DFT results

Calculations on the hexagonal Ca3Mg6Si5(11-23) surface (P6_3/m, hexagonal) with r2SCAN yield a surface energy σ of 0.92 J m-2.
Calculations on SiS (Pnma) with r2SCAN+D4 yield a volume of 22.3 A^3/atom.
Calculations on Cu3Au-type Pd3Sn with r2SCAN yield a charge-current spin polarization Pj (majority spin positive) of 0.00 %, a minimum plasma energy ħω_p over all directions of 2.21 eV, a max. eigenvalue of the ωp tensor of 2.21 eV, a resistivity–mean free path product of 45.9 10⁻¹⁶ Ω m², a resistivity–mean free path product along the most favorable axis of 45.9 10⁻¹⁶ Ω m² and a ρλ along the worst axis of 45.9 10⁻¹⁶ Ω m².
Calculations on the hexagonal TiBeSi(10-12) surface (P6_3/mmc, hexagonal) with r2SCAN yield a surface energy σ of 1.97 J m-2.
With r2SCAN, we obtain for NdDyBiO4Br (P4mm) a formation energy of -2.84 eV atom⁻¹.
Calculations on rhombohedral Ge4SiTe5 (R3m, rhombohedral) with r2SCAN+rVV10 yield a K0 of 39 GPa.
Calculations on tetragonal ScTiN2 (I4_1/amd, tetragonal) with r2SCAN yield a shear elastic modulus of 191 GPa and a Young's modulus (Y) of 457 GPa.
Calculations on tetragonal Ti2NbGaH (P4/mmm, tetragonal) with r2SCAN yield a 300 K resistivity of 8-nm-wide square nanowires calculated with the r²SCAN functional of 95.3 μΩ-cm.
Calculations on tetragonal Zn2SnGeN4 (I-42m, tetragonal) with r2SCAN+rVV10 yield a total magnetic moment per atom of 0.00 μB per atom.
With r2SCANh, we obtain for hexagonal Tl2Mo4O13 (P6_3, hexagonal) a formation energy of -1.89 eV atom⁻¹.
With r2SCAN, we obtain for rhombohedral Co4Sn6Te3S3 (R-3, rhombohedral) a D_calc of 6.90 g/cm³, a formation energy with respect to competing phases of 40 meV per atom and an atomisation energy per atom of 3.62 eV atom⁻¹.
With r2SCAN, we obtain for orthorhombic Na2CuAs (Cmcm, orthorhombic) a total magnetic moment per atom of 0.00 μB per atom.
With r2SCAN+rVV10, we obtain for monoclinic ZrNbVWO10 (P2, monoclinic) a D_calc of 5.07 g/cm³, a formation energy with respect to competing phases of 88 meV per atom and an atomisation energy per atom of 6.66 eV atom⁻¹.
Calculations on rambergite (MnS) with r2SCAN yield a total magnetic moment per atom of 0.00 μB per atom.
Calculations on trigonal Ge2Te3 (P-31m, trigonal) with r2SCAN+rVV10 yield a formation energy of -0.02 eV atom⁻¹.
Calculations on the monoclinic Th3SnO8(111) surface (P2/c, monoclinic) with r2SCAN yield a surface energy σ of 1.18 J m-2.
Calculations on orthorhombic Hf3SiN (Cmcm, orthorhombic) with Ziman's formula (on r2SCAN's electron-phonon coupling, with PBEsol's spin-orbit correction) yield a relative increase in electron-phonon resistivity with temperature at 300 K in r²SCAN (spin-orbit correction included, if any) of 0.397 % per K.
With r2SCAN, we obtain for tetragonal Sr2LaV2O7 (I4/mmm, tetragonal) a K0 of 166 GPa.
With r2SCAN+rVV10, we obtain for the monoclinic Cd2In6Sn2AsP9(110) surface (P2, monoclinic) (remark: may be polar) a surface energy σ of 0.90 J m-2.
With r2SCAN, we obtain for the (201) surface of Be2PdSe2S (P-4m2) (remark: may be polar) a surface energy σ of 0.71 J m-2.
Calculations on AgGaSeS (Cc) with TASK yield a calculated bandgap energy of 1.97 eV. In experiments on AgGaSeS (alloy, I-42d), the band gap is 2.33 eV (nanostructure, UV-vis absorption edge extrapolation).
Calculations on CuAl2Si2As5 (C2) with HSE06 yield a calculated bandgap energy of 1.36 eV.
With HSE06, we obtain for rhombohedral BeAl2O4 (R-3, rhombohedral) a calculated Eg^dir of 6.68 eV. Experiment gives BeAl2O4 (chrysoberyl, Pnma) a band gap of 9.0 eV (single crystal).
Calculations on L12 Fe3Ge with r2SCAN yield a total magnetic moment per atom of 1.95 μB per atom. Experimentally, it has a net moment of 1.65 μB/atom (by magnetisation measurements).
With r2SCAN+rVV10, we obtain for cubic La7Te8 (P4_332, cubic) a D_calc of 6.20 g/cm³, a formation energy with respect to competing phases of 8 meV per atom, an atomisation energy per atom of 5.16 eV atom⁻¹ and a DOS at EF of 0.48 per eV per atom.
Calculations on triclinic Pb4AsP3 (P-1, triclinic) with r2SCAN+rVV10 yield a shear elastic modulus of 16 GPa and a Young's modulus (Y) of 39 GPa.
Calculations on triclinic Hf2ON2 (P1, triclinic) with DD-r2SCANH with spin-orbit coupling yield a difference between the lowest direct and fundamental band gaps (E_dir − Eg) in DD-r2SCANH of 0.18 eV.
With HSE06, we obtain for AgAuAs2Te2 (P-1) a calculated Eg^dir of 0.56 eV.
With r2SCAN+U with independent particles and r2SCAN+U's gap, where absorption reaches 1 per μm, we obtain for monoclinic Sm2CuFeO6 (P2_1/c, monoclinic) (remark: by direct transitions alone, 0.23 eV above the indirect gap) a photon energy at which the absorption coefficient reaches 1 μm⁻¹ of 0.92 eV.
Calculations on tetragonal ScHfN2 (I4_1/amd, tetragonal) with the Boltzmann equation for a metal (on r2SCAN's electron-phonon coupling, with PBEsol's spin-orbit correction) yield a r2SCAN electron mean free path at 300 K, including any spin-orbit correction of 9.6 nm, a phonon contribution to the electrical resistivity at 300 K of 11.32 μΩ-cm, a r2SCAN square-wire resistivity ρ (w = 8 nm, T = 300 K, any SOC correction included) of 19.9 μΩ-cm, a Drude relaxation time at 300 K (r2SCAN, with any spin-orbit correction) of 9.5 fs, a resistivity anisotropy ρ_max/ρ_min (r2SCAN, with any spin-orbit correction) of 1.19 and a phonon-limited resistivity at 300 K along the most conductive direction (r2SCAN, with any spin-orbit correction) of 10.72 μΩ-cm.
With r2SCAN, we obtain for hexagonal NaNbO2 (P6_3/mmc, hexagonal) a formation energy of -2.49 eV atom⁻¹.
With r2SCAN, of the electrons alone, at long wavelengths, we obtain for Nd2CuSbSe5 (Pnma) an index of refraction (n) of 3.741 and a birefringence Δn of 0.445.